First-principles data

When a two-dimensional (2D) nanosheet of In$_{2}$SeS (+1.5% biaxial strain in its plane) is calculated with optB88-vdW, the effective mass of electrons is 0.20 mₑ.
We ran SevenNet-0 (machine-learned potential) on VTaSi$_{4}$ in C2/m and found that its average volume per atom is 13.9 Å³/atom.
We ran DFT-PBE on a sheet of TiSSe (+2.4% biaxial strain in its plane) (remark: doubtful) and found that its WF is 5.41 eV.
When Cs2AgPBr6 in P4/mmm (on the lattice of Cs2AuPBr6) is calculated with DFT-r2SCAN, the mean density of states in a window of roughly ±0.2 eV centred on E$_{F}$ is 0.140 states/eV per atom.
When KMgScN2 in P-4m2 (+1.6% uniaxial strain along [001]) is calculated with DFT-PBEsol, the frequency of the lowest Γ-point optical mode (negative values denote imaginary frequencies) is 48.57 cm^-1.
When Ca$_{6}$Ni$_{2}$Sn$_{7}$ in C2/m is calculated with DFT-PBE, the average volume per atom is 26.5 Å³/atom.
When AgAuReCl6 in R3 is calculated with PW91, the magnetization M is 0.33 μB per atom.
When Li$_{2}$ZnTiH$_{8}$ in P$\bar{1}$ (-1.5% uniaxial strain along [001]) is calculated with DFT-PBEsol, the longest H bond length in the first coordination shell is 2.345 angstrom and the avg. transverse strain ε$_{T}$ is 0.223 %.
We ran MACE-MPA-0 (machine-learned potential) on MnFe$_{2}$Pt$_{3}$Ni$_{6}$ in Pmm2 (+1.2% biaxial strain in the (100) plane) and found that its average volume per atom is 12.7 Å³/atom.
We ran vdW-DF-C09 on Ge$_{4}$SSe$_{3}$ in Pm and found that its average volume per atom is 22.2 Å³/atom.
When Al$_{2}$Mo in P4/mmm is calculated with PET-OMat-S (machine-learned potential), the enthalpy of formation is -0.07 eV atom⁻¹.
We ran DFT (LDA) on HfTiZr$_{2}$O$_{8}$ in P$\bar{4}$2m (-1% uniaxial strain along [001]) and found that its average volume per atom is 10.4 Å³/atom.
When BiSeBr in Pnma (-0.8% uniaxial strain along [100]) is calculated with PBE+D3(BJ), the average volume per atom is 29.2 Å³/atom.
When anti-Ruddlesden-Popper Ca$_{4}$Sb$_{2}$O in I4/mmm (-3% biaxial strain in the (001) plane) is calculated with PET-OMat-S (machine-learned potential), the frequency of the lowest Γ-point optical mode (negative values denote imaginary frequencies) is -54.84 cm^-1.
We ran DFT-PBE on InGa$_{2}$Sb$_{3}$ in P3m1 (remark: without LO-TO splitting) and found that its highest phonon wavenumber at q = 0 (without LO–TO splitting) is 201 cm^-1.
We ran SCAN on Na3InF6 in Fm-3m (remark: doubtful) and found that its directionally averaged hole effective mass (harmonic mean) is 2.905 mₑ.
We ran DFT-PBE on half-Heusler HfPtGe (remark: doubtful) and found that its static dielectric constant is 21.1.
We ran PBE+D3(BJ) on WZrS$_{3}$Se in P3m1 (remark: doubtful) and found that its mean density of states in a window of roughly ±0.2 eV centred on E$_{F}$ is 0.233 states/eV per atom.
We ran DFT-PBE on YSc4N5 in Immm (-3% biaxial strain in the (100) plane) and found that its lattice parameter a is 3.298 angstrom, its unit-cell parameter b is 4.477 angstrom, its c lattice constant is 15.79 angstrom, its mass per unit volume is 4.827 g/cm3, its ⟨d$_{NN}$⟩ is 2.237 angstrom and its distance from scandium to the closest atom in its first coordination shell is 2.233 angstrom.
When HfSe2 in Fm-3m is calculated with DFT-PBE, the mean density of states in a window of roughly ±0.2 eV centred on E$_{F}$ is 0.290 states/eV per atom and the Fermi velocity averaged over the Fermi surface is 5.242 10⁵ m/s.
We ran DFT-PBE on CoAgGa in P3m1 (spins alternating (10-10) planes) and found that its average volume per atom is 14.8 Å³/atom.
We ran PET-OMat-S (machine-learned potential) on PdCoSi$_{2}$ in P2$_{1}$/m (remark: without LO-TO splitting) and found that its highest phonon wavenumber at q = 0 (without LO–TO splitting) is 399 cm^-1.
When SrCN$_{2}$ in R$\bar{3}$m (on the lattice of CaCN2) is calculated with HSE06@PBE, the computed VBM–CBM gap is 4.80 eV.
When a two-dimensional (2D) nanosheet of Ca$_{2}$FeO$_{3}$Cl (-2% biaxial strain in its plane) is calculated with SevenNet-0 (machine-learned potential), the energy relative to the unstrained structure is 7.399 meV/atom and the average in-plane stress (tensile positive) is -5.748 N/m.
When LaAgPb$_{5}$ in P4/mmm is calculated with PET-OMAD-S (machine-learned potential), the C44 is 6.28 GPa, the Poisson's ratio (Voigt–Reuss–Hill average) is 0.429, the polycrystalline longitudinal sound velocity is 2.277 km s⁻¹, the transverse acoustic velocity v$_{T}$ in polycrystalline form is 0.801 km s⁻¹ and the Debye temperature from elastic constants is 88.24 K.
We ran DFT-PBEsol on Zn2HfSnO6 in P21/c (-3% biaxial strain in the (010) plane) and found that its effective mass of electrons is 0.27 mₑ.
When Sc6YN7 in R-3m is calculated with PET-OMAD-S (machine-learned potential), the arithmetic mean of the Voigt and Reuss shear moduli is 157.3 GPa, the modulus of elasticity (Hill average) is 372.1 GPa, the C11 is 402.8 GPa, the C12 is 92.97 GPa, the C13 is 88.93 GPa and the C33 is 412.2 GPa.
We ran PET-OMat-S (machine-learned potential) on Ga$_{2}$AlAs$_{3}$ in P3m1 and found that its average volume per atom is 23.7 Å³/atom.
We ran DFT-PBEsol on Si$_{7}$C$_{4}$Ge$_{3}$ in Imm2 (-1.5% biaxial strain in the (001) plane) and found that its mean density of states in a window of roughly ±0.4 eV centred on E$_{F}$ is 0.158 states/eV per atom, its energy relative to the unstrained structure is 4.450 meV/atom and its direction-averaged in-plane stress σ$_{ip}$ (positive for tension) is -3.463 GPa.
When Co2RuO4 in Imma (+1% uniaxial strain along [010]) is calculated with CHGNet 0.3.0 (machine-learned potential), the average volume per atom is 10.5 Å³/atom.
We ran DFT-PBEsol on Ni in Fm$\bar{3}$m and found that its mean density of states in a window of roughly ±0.2 eV centred on E$_{F}$ is 1.616 states/eV per atom, its Fermi velocity averaged over the Fermi surface is 2.942 10⁵ m/s, its spin polarisation of the electronic states near the Fermi level is -79.19 %, its arithmetic mean of the Voigt and Reuss shear moduli is 110.7 GPa, its modulus of elasticity (Hill average) is 286.5 GPa and its C12 is 185.3 GPa. In the lab, it shows a shear modulus of 77 GPa (annealed), a Young's modulus of 210 GPa (fcc) and a C12 of 150 GPa (10 MHz pulse-echo).
We ran non-SCC DFTB (tight binding) on cristobalite SiO$_{2}$ in P4$_{1}$2$_{1}$2 and found that its ΔE relative to C2221 is -4.64 meV/atom.